We ran DFT-PBEsol on Fr2 H4 Pd1 Pt1 (Amm2) and found that its bulk modulus B0 is 21 GPa.
When In2 Si1 Zr1 (I4/mmm) is calculated with hybrid DFT (HSE06), the bulk modulus B0 is 97 GPa.
We ran DFT-PBEsol on In2Ga3As4P (I-4m2) and found that its bulk modulus B0 is 65 GPa.
When Al1 Ca3 Cd1 Mg1 (I4/mmm) is calculated with hybrid DFT (HSE06), the bulk modulus B0 is 31 GPa.
When Mg2PtGaO6 (R3) is calculated with DFT-PBEsol, the bulk modulus B0 is 184 GPa.
When Mg2 Pd1 Pt1 (I4/mmm) is calculated with PET-MAD-S 1.6 (machine-learned potential) (remark: doubtful: it relaxed to a cell whose proportions differ from the given one's by over 8%), the bulk modulus B0 is 101 GPa.
We ran DFT-PBEsol on Al2 As5 B1 Ga1 In1 (Cm) and found that its bulk modulus B0 is 74 GPa.
When Ga1 Hf1 Ir1 Mg1 (F-43m) is calculated with PET-OMAD-S (machine-learned potential), the bulk modulus B0 is 145 GPa.
When Ba8ZnCd3 (C2/m) is calculated with PET-MAD-S 1.6 (machine-learned potential), the bulk modulus B0 is 14 GPa.
When NaRb2N (C2) is calculated with WC, the bulk modulus B0 is 16 GPa.
We ran MACE-MPA-0 (machine-learned potential) on In3 Mg1 O1 (Pm-3m) and found that its bulk modulus B0 is 23 GPa.
When Ag1 In1 La1 Pd1 (R3m) is calculated with PET-OMat-S (machine-learned potential), the bulk modulus B0 is 63 GPa.
We ran DFT-PBEsol on O1 Ra2 S1 (Imm2) and found that its bulk modulus B0 is 43 GPa.
We ran PET-MAD-S 1.6 (machine-learned potential) on I6 K2 Li1 Y1 (R3) and found that its bulk modulus B0 is 14 GPa.
We ran DFT-PBEsol on Ba4 Ge4 Mg1 Zn3 (I-42m) and found that its bulk modulus B0 is 36 GPa.
We ran DFT-PBEsol on Au1 Cu1 In2 Se4 (I-4) and found that its bulk modulus B0 is 62 GPa.
Experiment gives AlF3 (R-3c) a bulk modulus of 53.06 GPa (powder, 295 K, diamond-anvil X-ray diffraction). We ran DFT-PBEsol on α-AlF3 (R-3c) and found that its bulk modulus B0 is 41 GPa.
When Ag4 Mg1 Sc1 (F-43m) is calculated with hybrid DFT (HSE06), the bulk modulus B0 is 81 GPa.
When CdBeZn2S4 (P3m1) is calculated with PET-OMat-S (machine-learned potential), the bulk modulus B0 is 67 GPa.
Experimentally, CaCO3 (calcite, R-3c) at ambient pressure has a bulk modulus of 73.3 GPa (298 K, adiabatic, isotropic average). When calcite CaCO3 (R-3c) (at 7.5 GPa) is calculated with DFT-PBEsol, the bulk modulus B0 is 114 GPa.
We ran MACE-MPA-0+D3(BJ) (machine-learned potential) on Bi1 In2 O6 Sb1 (R3) and found that its bulk modulus B0 is 70 GPa.
We ran PET-OMAD-S+D3(BJ) (machine-learned potential) on InGaAlP3 (Cm) and found that its bulk modulus B0 is 80 GPa.
When Al2 In4 N3 P3 (C222) is calculated with DFT-PBEsol, the bulk modulus B0 is 101 GPa.
When Cu1 Ga1 Pd2 (P4/mmm) is calculated with hybrid DFT (HSE06), the bulk modulus B0 is 158 GPa.